Calculations on hexagonal BaCuP (space group #194) (uniaxial strain ε = +1% along [0001]) with PET-OMat-S (machine-learned potential) yield a volume of 24 Å³/atom.
With AM05, we obtain for orthorhombic La2PtAu (space group #38) a volume of 25 Å³/atom.
With GFN1-xTB (tight binding), we obtain for W (space group Im-3m) (-2% biaxial strain in the (001) plane) a volume of 17 Å³/atom. As measured, unstrained W (Im-3m) has a volume of 15.85 Å³/atom (diffraction).
Calculations on L12 Fe3Pt (at 9 gigapascals) with MACE-MPA-0 (machine-learned potential) yield a volume of 12 Å³/atom. Measurements on Fe3Pt (Pm-3m) at ambient pressure find a volume of 12.97 Å³/atom (diffraction).